Simulation summary

## Zn3HgSSe2Te in Pm
PET-OMAD-S (machine-learned potential) results
volume: 24 Å³/atom

## MgSnSSe in R3m
PBE results
volume: 23 Å³/atom

## Al7P3As2Sb2 in R3m, biaxially strained by -1.5% in the (0001) plane
PBEsol results
volume: 23 Å³/atom

## BiTaC2 in P3m1
PBE+D3(BJ) results
volume: 17 Å³/atom

## Zn8S5Se3 in P3m1, +2% uniaxial strain along [1-100]
PET-OMat-S (machine-learned potential) results
volume: 22 Å³/atom

## TaTiS2Se2 in C2/m, biaxially strained by -1.5% in the (100) plane
PBE+D3(BJ) results
volume: 19 Å³/atom

## Nb3TiO8 in C222
WC results
volume: 12 Å³/atom

## GeSiO4 in C2, at 3 GPa
LDA results
volume: 13 Å³/atom

## ZnIn2Se4 in I-4, +1% biaxial strain in the (001) plane
PBEsol results
volume: 27 Å³/atom
lab value: unstrained ZnIn2Se4 (I-4): volume = 26.60 Å³/atom (diffraction)

## ZrNi5 in F-43m
LDA results
volume: 12 Å³/atom

## K5Cd2As3 in I4/mmm
PET-OMat-S (machine-learned potential) results
volume: 31 Å³/atom

## indium oxide in R3m
PBE results
volume: 14 Å³/atom
lab value: In2O3 (R-3c): volume = 12.61 Å³/atom (diffraction)

## ordered Hf0.4Ti0.6N in R-3m, biaxially strained by +2% in the (0001) plane
PBE results
volume: 11 Å³/atom

## FeCoB in Pbcm, +0.75% uniaxial strain along [001]
PBE results
volume: 9 Å³/atom

## Mo2SbS2 in P21/m, biaxially strained by -2% in the (001) plane
PBEsol results
volume: 18 Å³/atom
lab value: unstrained Mo2SbS2 (P21/m): volume = 18.68 Å³/atom (diffraction)

## Ta3TiC4 in Cmmm
PBE results
volume: 11 Å³/atom

## barium zirconate in I4/mcm
PBE results
volume: 15 Å³/atom
lab value: BaZrO3 (Pm-3m): volume = 14.73 Å³/atom (diffraction)

## CrSi2 in Fm-3m
PBE results
volume: 15 Å³/atom
lab value: CrSi2 (P6422): volume = 12.02 Å³/atom (diffraction)

## NbSiC2 in P3m1, pressure: 8 GPa
PET-OMAD-S (machine-learned potential) results
volume: 12 Å³/atom

## MnZn in Pm-3m
PET-OMat-S (machine-learned potential) results
remark: not the ground state
volume: 14 Å³/atom

## AgInSeS in I212121, biaxially strained by -1% in the (010) plane
PET-MAD-S 1.6+D3(BJ) (machine-learned potential) results
volume: 25 Å³/atom

## Na4Li2NiO4 in P21/m
PBE+U results
volume: 12 Å³/atom

## BeMg3Hg3S7 in R3m, biaxially strained by +1.5% in the (0001) plane
PET-OMAD-S (machine-learned potential) results
volume: 23 Å³/atom

## Co2PdNi3 in P3m1, biaxially strained by -3% in the (0001) plane
PBEsol results
volume: 11 Å³/atom